Calculated properties

BEEF-vdW run on (110)-oriented CuCa3N2O surface [P4/mmm, tetragonal], slab thickness = 4.9 Å finished: calculated band gap = 0.00 eV
HSE06 hybrid DFT run on Co8Al [I4/mmm], (001) surface, 5.2 Å film finished: calculated band gap = 0.00 eV
HSE06 hybrid DFT run on (0001)-oriented Ag2Pt7 surface [P-31m, trigonal], slab thickness = 13.8 Å finished: calculated band gap = 0.00 eV
HSEsol run on (100)-oriented Ru5Nb3Ti2 surface [C2/m, monoclinic], slab thickness = 6.5 Å finished: calculated band gap = 0.00 eV
HISS run on (100)-oriented InCu surface [I4/m, tetragonal], slab thickness = 9.4 Å finished: calculated band gap = 0.00 eV
HSE06 hybrid DFT run on (100)-oriented GaAg3Pd4 surface [I4/mmm, tetragonal], slab thickness = 10.4 Å finished: calculated band gap = 0.00 eV
MS-B86bl run on (10-10)-oriented PdHfAs surface [P-62m, hexagonal], slab thickness = 23.0 Å finished: calculated band gap = 0.00 eV
DFT-LDA run on Hf2As [P-62m, hexagonal] finished: calculated band gap = 0.00 eV
HISS run on MnGe (manganese monogermanide) [P6/mmm, hexagonal] finished: calculated band gap = 0.00 eV [lab value: MnGe (P213): band gap 0 eV (a metal, no gap)]
r2SCAN meta-GGA run on MoRh2Zn [P4/mmm], (110) surface, 7.9 Å film finished: calculated band gap = 0.00 eV
HISS run on KFrI2 [R-3m, rhombohedral] finished: calculated band gap = 4.92 eV
HSEsol run on CaGe2As2 [R-3m, rhombohedral], free-standing 2D crystal, 3-layer (remark: doubtful: the gap is so narrow that the bands may be crossed or inverted) finished: calculated band gap = 0.10 eV